DFT results

Compound  Space group  System  Method  Result  measured
NaLi2C3  Imm2, #44  -  r2SCAN meta-GGA  highest zone-centre vibration of the computed cell 1943 cm⁻¹; energy of mixing from LiC and NaC in the Immm structure 39.60 meV/atom  -
ordered Zr0.5Ti0.5O2  I-4m2, #119  (100)-oriented surface, 7.8 Å film  GGA-PBEsol  electron affinity 3.93 eV  -
ilmenite CdSnO3  R-3  -  MACE-MPA-0 (machine-learned potential)  formation energy -1.59 eV per atom  -
ReP3  Pnma, #62  (001)-oriented surface, 10.3 Å film  GGA-PBE  work function 4.85 eV  -
Fe2Co2Ni  C2/m, #12  (001)-oriented surface, 10.9 Å film  GGA-PBE  net magnetic moment 1.90 μB per atom  -
RuNiAl2  P4/mmm, #123  (110)-oriented surface, 4.2 Å film  GGA-PBE  density of states within about 0.2 eV of the Fermi level 0.748 states/eV per atom  -
TiNiCu  I4mm, #107  (110)-oriented surface, 6.6 Å film  GGA-PBE  work function 4.46 eV  -
In3P2As  P3m1, #156  (11-20)-oriented surface, 8.5 Å film  HSE06@PBE  electron affinity 3.88 eV  -
MgCd5Te6  P3m1, #156  Cu atom occupying a Cd lattice site (site 4 of 5), 1 in 15  PET-OMat-S (machine-learned potential)  substitution energy 1.00 eV  -
2H-tungsten(IV) sulfide  P6_3/mmc, #194  sheet, 3 layers  PET-OMAD-S+D3(BJ) (machine-learned potential)  cleavage energy 0.96 J/m²  -
Hg4GaVO8  F222, #22  neutral interstitial Cu, 28-atom cell, from the pure elements  GGA-PBEsol  formation energy 0.74 eV  -
rhombohedral elemental bismuth  -  (11-20)-oriented surface, 13.6 Å film  MACE-MPA-0 (machine-learned potential)  surface energy 0.29 J/m²  Bi (phase not stated): mean surface energy 0.55 J/m² (523 K)
ordered W0.25Mo0.75N  P-3m1, #164  Nb atom occupying a W lattice site, 1 in 4  TPSS  density of states within about 0.4 eV of the Fermi level 0.402 states/eV per atom  -
TiHfSe4  P-3m1  As substituting for Se (next to 3 Ti), 25% As  DFT-LDA  density of states within about 0.4 eV of the Fermi level 0.424 states/eV per atom  -
MgZn3O4  Cm  (010) surface, 8.1 Å film  r2SCAN meta-GGA  surface energy 1.26 J/m²  -
hexagonal iron monogermanide  -  -  GGA-PBE  density of states within about 0.2 eV of the Fermi level 0.767 states/eV per atom; spin polarisation near the Fermi level -47.31 %; largest spin moment on one atom 1.431 μB  ordered moment 1.5 μB (B35-type hexagonal kagome (CoSn type), single crystal, for Fe, neutron scattering)